Simulation summary

According to r²SCAN+SOC, Li2TlAsBr6 (space group R-3) has an atomic volume of 31.0 Å3/atom.
At the DFT (LDA) level, CrNbC2 (space group Pmm2) shows an atomic volume of 9.6 Å3/atom.
According to DFT (r2SCAN), La$_2$Ti$_4$Co$_3$Ir (space group No. 38) has an atomic volume of 18.2 Å3/atom.
According to AM05, LiIBr2 (space group C2/m) has an atomic volume of 32.5 Å3/atom.
At the vdW-DF level, Heusler MgNi$_2$In shows an atomic volume of 15.2 Å3/atom.
At the PET-MAD-S 1.6 (machine-learned potential) level, InSc3O6 (space group R-3) shows an atomic volume of 12.6 Å3/atom.
At the r²SCAN+D3(BJ) level, TaWMo$_2$S$_8$ (space group No. 156) shows an atomic volume of 18.3 Å3/atom.
According to hybrid DFT (HSE06), TaGe$_2$ (space group No. 180) (at 10 GPa) has an atomic volume of 15.1 Å3/atom. When TaGe2 (P6222) at ambient pressure is measured, the volume is 15.79 Å³/atom (diffraction).
At the HISS level, beta-Ti$_3$Au shows an atomic volume of 16.2 Å3/atom. Measurements on it find a volume of 16.54 Å³/atom (diffraction).
According to optB88-vdW, ScMgAl (space group No. 74) has an atomic volume of 20.2 Å3/atom.
At the DFT-PBEsol level, MgCuInSn (space group No. 156) shows an atomic volume of 21.6 Å3/atom.
According to hybrid DFT (HSE06), Cd$_2$Mg$_3$ZnSe$_6$ (space group No. 1) has an atomic volume of 26.6 Å3/atom.
At the hybrid DFT (HSE06) level, W$_2$AlC (space group No. 194) (-1.5% biaxial strain in the (10-10) plane) shows an atomic volume of 12.9 Å3/atom.
According to DFT (r2SCAN), BaAuGaGe$_2$ (space group No. 119) has an atomic volume of 22.8 Å3/atom.
At the r²SCAN+rVV10 level, SnTiSe2Te2 (space group P2/m) shows an atomic volume of 27.6 Å3/atom.
At the DFT (r2SCAN) level, RbKZnO2 (space group I4mm) shows an atomic volume of 21.7 Å3/atom.
According to DFT-PBEsol, PtAgCu3 (space group Cm) has an atomic volume of 13.3 Å3/atom.
At the r²SCAN+rVV10 level, Ti2Pd2GeSi (space group R3m) shows an atomic volume of 16.8 Å3/atom.
According to TM, GaAlNAs (space group No. 156) (at 6 GPa) has an atomic volume of 15.5 Å3/atom.
At the DFT (r2SCAN) level, K2GaYO4 (space group P2/m) shows an atomic volume of 14.1 Å3/atom.
At the mBEEF level, CaLa$_2$In (space group No. 123) shows an atomic volume of 34.4 Å3/atom.
At the DFT (LDA) level, Li$_2$InScSe$_3$S (space group No. 1) shows an atomic volume of 24.1 Å3/atom.
According to GFN1-xTB (tight binding), SnSi5 (space group I-4m2) (-1.5% uniaxial strain along [001]) has an atomic volume of 23.3 Å3/atom.
According to DFT-PBEsol, BaNa$_2$La (space group No. 123) has an atomic volume of 39.8 Å3/atom.
At the r²SCAN-L level, PtPd$_2$ (space group No. 63) (-3% uniaxial strain along [001]) shows an atomic volume of 15.3 Å3/atom.
According to r²SCAN+D3(BJ), CaMgIn$_2$ (space group No. 225) has an atomic volume of 24.6 Å3/atom.
According to HSEsol, NiSn (space group No. 194) (+0.75% uniaxial strain along [0001]) has an atomic volume of 16.4 Å3/atom. In experiments on unstrained NiSn (P63/mmc), the volume is 18.18 Å³/atom (diffraction).
According to DFT-PBEsol, Hf$_2$WAl$_3$ (space group No. 166) has an atomic volume of 17.2 Å3/atom.
According to vdW-DF3-opt2, Y$_3$RuZn$_2$ (space group No. 123) has an atomic volume of 21.1 Å3/atom.
At the r²SCAN0+SOC level, Cd$_4$MgZnSe$_5$Te (space group No. 8) shows an atomic volume of 28.1 Å3/atom.
According to PET-OMAD-S (machine-learned potential), RuCu2Al (space group Pmmm) has an atomic volume of 12.4 Å3/atom.
According to PET-MAD-S 1.6+D3(BJ) (machine-learned potential), BS (space group No. 164) has an atomic volume of 13.5 Å3/atom.